Within BLYP, monoclinic zirconium dioxide (P2_1/c) (+1% biaxial strain in the (001) plane) is found to have a calculated direct gap Eg,dir of 3.723 eV. When unstrained ZrO2 (monoclinic, P21/c) is measured, the smallest direct gap is 5.3 eV (electron energy loss spectroscopy).
K2PdC2 (P-3m1) was studied in DFT-r2SCAN, where its calculated VBM–CBM gap equals 1.6 eV. In the lab, it shows an optical gap of 2.55 eV (at the absorption edge's inflection point, at an unstated temperature, by diffuse reflectance, on a powder).
LiBiMoO6 (Imma) was studied in PET-MAD-S 1.6+D3(BJ) (machine-learned potential), where its lowest ω_opt(Γ) (< 0 if imaginary) equals -344.3 cm^-1.
Within SevenNet-l3i5 (machine-learned potential), CuCdZnO3 (P3m1) (remark: without LO-TO splitting) is found to have a highest-frequency Γ mode without LO–TO splitting of 526 cm^-1.
Within DFT-r2SCAN, ordered Ge0.5Si0.5O2 (Pnc2) is found to have a calculated VBM–CBM gap of 4.2 eV.
Within PBEsol0, ordered AlSe0.5S0.5 (P-6m2) is found to have a calculated VBM–CBM gap of 2.6 eV.
Within PBE0, Ta2NbVO10 (Amm2) is found to have a calculated direct gap Eg,dir of 4.133 eV.
Within rVV10, CrNbS4 (P-6m2) (+2.4% biaxial strain in the (0001) plane) (remark: doubtful) is found to have an atomic volume of 19 Å³/atom.
ordered InAs0.5P0.5 (P-4m2) (+2.4% biaxial strain in the (001) plane, other dimensions held) was studied in DFT-PBEsol, where its mean nearest-neighbour distance equals 2.618 Å, its minimum first-shell coordination distance d_min of In equals 2.604 Å and its maximum first-shell In–neighbour separation r_max equals 2.660 Å.
Within WC, YReFe2Si2 (Cmmm) is found to have an average DOS within approximately ±0.2 eV of the Fermi level of 0.827 states/eV per atom, a degree of spin polarisation around EF of -30.22 % and a maximum local spin moment of 1.602 Bohr magnetons.
2H-gallium antimonide was studied in MACE-MPA-0 (machine-learned potential), where its atomic volume equals 30 Å³/atom.
Pb2AsPS6 (C2/m) was studied in rSCAN, where its calculated VBM–CBM gap equals 0.0 eV.
Ruddlesden-Popper Ba2ZrO4 (+3% uniaxial strain along [110]) was studied in DFT-PBE, where its lattice constant a equals 4.272 Å, its unit-cell parameter c equals 13.47 Å, its calculated density equals 5.813 g/cm³, its mean nearest-neighbour distance equals 2.273 Å, its minimum first-shell coordination distance d_min of Zr equals 2.117 Å and its maximum first-shell Zr–neighbour separation r_max equals 2.136 Å. Experiment gives unstrained Ba2ZrO4 (I4/mmm) a = 4.205, c = 13.587 Å (diffraction).
Within PET-OMat-S (machine-learned potential), ordered In0.5Al0.5N (P3m1) (-1% biaxial strain in the (11-20) plane) is found to have a strain energy of 2.544 meV/atom and a mean biaxial stress (tension positive) of -3.072 GPa.
ordered Si0.5Ge0.5 (P2_1/m) (+2.4% biaxial strain in the (001) plane, other dimensions held) was studied in GFN1-xTB (tight binding) (remark: doubtful: the gap is so narrow that the bands may be inverted), where its directional harmonic mean hole mass ⟨1/mh*⟩⁻¹ equals 0.165 m_0.
Al2Cu (P-3m1) was studied in DFT-PBE, where its lattice constant a equals 2.859 Å, its unit-cell parameter c equals 6.257 Å, its calculated density equals 4.407 g/cm³, its mean nearest-neighbour distance equals 2.578 Å, its minimum first-shell coordination distance d_min of Cu equals 2.578 Å and its maximum first-shell Cu–neighbour separation r_max equals 2.859 Å. Experimentally, Al2Cu (I4/mcm) has a density of 4.35 g/cm³.
Within DFT-PBEsol, GaY3N4 (P-43m) is found to have a calculated density of 5.065 g/cm³, a mean nearest-neighbour distance of 2.112 Å, a lattice constant a of 5.049 Å and an average nearest-neighbor distance at the 4-coordinate Y site of 2.241 Å.
In8TeSSe6 (Cm) (+0.8% biaxial strain in the (100) plane) was studied in r2SCAN+D3(BJ), where its calculated direct gap Eg,dir equals 0.692 eV.
Ag3Cu3Sn2 (R3m) was studied in DFT-PBEsol, where its average DOS within approximately ±0.2 eV of the Fermi level equals 0.242 states/eV per atom.
Pb6S3Se2Te (P4/mmm) was studied in DFT-PBEsol, where its atomic volume equals 28 Å³/atom.
Within PET-OMat-S (machine-learned potential), CuInSe2 (P-4m2) (+3% uniaxial strain along [001]) is found to have a strain energy of 2.525 meV/atom and a σ (uniaxial, tension positive) of 1.094 GPa.
Within DFT-PBEsol, PbSn4Se5 (I4/mmm) is found to have a lattice constant a of 4.230 Å, a unit-cell parameter c of 29.91 Å, a calculated density of 6.683 g/cm³ and a mean nearest-neighbour distance of 2.961 Å.
Within DFT-PBE, K2AgCoF6 (Fm-3m) (+0.5% biaxial strain in the (001) plane) (remark: doubtful: the cell may not be fully relaxed) is found to have an average DOS within approximately ±0.2 eV of the Fermi level of 0.992 states/eV per atom, a degree of spin polarisation around EF of -69.51 %, a maximum local spin moment of 2.686 Bohr magnetons, a strain energy of 0.054 meV/atom and a mean biaxial stress (tension positive) of 0.309 GPa.
Within vdW-DF-C09, Au2InScF6 (Fm-3m) (remark: doubtful: it includes the strain energy of another functional's geometry) is found to have a formation energy from the elements of -2.1 eV/atom.
Within DFT-PBEsol, CoAg2Cu (Pmm2) (+3% biaxial strain in the (001) plane) (remark: doubtful) is found to have an average band velocity magnitude at EF of 2.549 10⁵ m/s.
W2Mo2Se3Te5 (Pm) (+1.5% biaxial strain in the (001) plane) was studied in DFT (LDA), where its average DOS within approximately ±0.4 eV of the Fermi level equals 0.328 states/eV per atom.
Within DFT (LDA), Li2PbSiO4 (P3_121) is found to have a calculated direct gap Eg,dir of 3.104 eV.
ordered Hf0.5Zr0.5O2 (P-4m2) (at 3 GPa) was studied in DFT-r2SCAN (remark: doubtful), where its directional harmonic mean hole mass ⟨1/mh*⟩⁻¹ equals 1.635 m_0.
Sn2Ge2Se3Te (Pm) was studied in HSE06@PBE, where its calculated direct gap Eg,dir equals 1.105 eV.
Within DFT-PBE, ReMn5Pt2 (P4/mmm) (+1.5% biaxial strain in the (001) plane) is found to have a lattice constant a of 3.832 Å, a unit-cell parameter c of 7.291 Å, a calculated density of 13.20 g/cm³, a mean nearest-neighbour distance of 2.637 Å, a minimum first-shell coordination distance d_min of Pt of 2.629 Å and a maximum first-shell Pt–neighbour separation r_max of 2.710 Å.
MgNiO2 (R-3m) was studied in DFT-PBEsol, where its lattice constant a equals 2.979 Å, its unit-cell parameter c equals 14.17 Å, its calculated density equals 5.258 g/cm³, its mean nearest-neighbour distance equals 2.086 Å, its minimum first-shell coordination distance d_min of Ni equals 2.087 Å and its maximum first-shell Ni–neighbour separation r_max equals 2.087 Å.
HfTi5C3N3 (Cm) (+3.6% biaxial strain in the (100) plane, other dimensions held) was studied in DFT-PBEsol, where its average DOS within approximately ±0.4 eV of the Fermi level equals 0.327 states/eV per atom, its strain energy equals 50.62 meV/atom and its mean biaxial stress (tension positive) equals 20.46 GPa.